DFT results

InZnY2 (P4/mmm) by DFT (PBEsol) => mean atomic volume 24 Å^3/atom
ScLaAsTe (R3m) by PET-OMat-S (machine-learned potential) => mean atomic volume 27 Å^3/atom
NiRh2MgC (P4/mmm), ε_biax = -1.6% in the (110) plane by HSE06 hybrid DFT => mean atomic volume 12 Å^3/atom
CrZr2N (R-3m) by DFT (PBEsol) => mean atomic volume 15 Å^3/atom
ordered Mg0.5Hg0.25Zn0.25S (P-4m2) by r2SCAN meta-GGA => mean atomic volume 23 Å^3/atom
Bi2GaAu3 (I4/mmm) by r2SCAN+SOC => mean atomic volume 24 Å^3/atom
RuDyAsO (P4/nmm) by HSE06 hybrid DFT => mean atomic volume 16 Å^3/atom; vs observed: volume 16.20 Å³/atom (295 K, diffraction)
ZrSrF6 (Fm-3m) by r2SCAN meta-GGA => mean atomic volume 22 Å^3/atom
PtCuGa2 (I-4m2) by SCAN+rVV10 => mean atomic volume 14 Å^3/atom
Zn2GeO4 (I-42d) by DFT-LDA => mean atomic volume 11 Å^3/atom; vs observed: Zn2GeO4 (R-3): volume 13.41 Å³/atom (diffraction)
YMnRuSi2 (I-4m2) by r2SCAN+rVV10 => mean atomic volume 16 Å^3/atom
TiRh5 (Cmmm), at 15 GPa by HISS => mean atomic volume 13 Å^3/atom
PtS (P42/m) by HSE06 hybrid DFT => mean atomic volume 17 Å^3/atom; vs observed: PtS (P42/mmc): volume 18.36 Å³/atom (diffraction)
Ta2W2Nb (C2/m) by r2SCAN meta-GGA => mean atomic volume 17 Å^3/atom
Sn2As2Te5 (P-3m1), ε_biax = -1% in the (0001) plane by rVV10 => mean atomic volume 31 Å^3/atom
PtFe2 (Cmmm) by r2SCAN meta-GGA => mean atomic volume 13 Å^3/atom